{"formula": "Cu2SnS3", "sg": "Cc", "xc": "LAK", "a-axis lattice constant [Å]": 6.768, "unit-cell edge length b [Å]": 11.722, "cell parameter along the c axis [Å]": 6.791, "crystallographic angle β [°]": 109.67, "lab value": "a = 6.653, b = 11.537, c = 6.665 Å (single crystal, single-crystal X-ray diffraction, on the paper's own axes)"}